compound & space group & system & method & remark & V/N [A^3/atom] & observed \\
\hline
barium titanium ruthenium oxide Ba$_2$TiRuO$_6$ & #225 & - & GGA-PBEsol & - & 12.5 & - \\
SnSi$_2$O$_6$ & #21 & at 2.5 GPa & SevenNet-l3i5 (machine-learned potential) & - & 16.0 & - \\
Ag2Ni3Sn2 & C2/m & -0.75% uniaxial strain along [010] & GGA-PBE & - & 17.6 & - \\
SrGeMoO6 & P312 & - & rVV10 & - & 13.8 & - \\
ordered In$_{0.4}$Al$_{0.6}$N & #166 & +2.4% equibiaxial strain in (0001) & PET-OMAD-S (machine-learned potential) & - & 10.4 & - \\
Si$_2$P$_2$O & #36 & +1% equibiaxial strain in (001) & PBE+D4 & - & 17.8 & - \\
ordered Sc$_{0.5}$Ga$_{0.5}$N & #166 & - & PET-MAD-S 1.6 (machine-learned potential) & - & 10.3 & - \\
ZnGe$_2$SnO$_5$ & #156 & - & LDA & doubtful: it relaxed to a cell whose proportions differ from the given one's by over 8% & 13.4 & - \\
wurtzite-derived ZnSiN$_2$ & - & uniaxial strain ∥ [100]: -1.5% & MACE-MPA-0+D3(BJ) (machine-learned potential) & - & 10.3 & - \\
Li-Au compound Li$_2$Au & #140 & - & r²SCAN & - & 17.8 & - \\
Nb3CN2 & P-6m2 & -4.5% biaxial strain in the (0001) plane & GGA-PBE & - & 10.3 & - \\
bcc Fe & - & - & r²SCAN & - & 11.7 & volume = 11.64 Å³/atom (10 K, diffraction) \\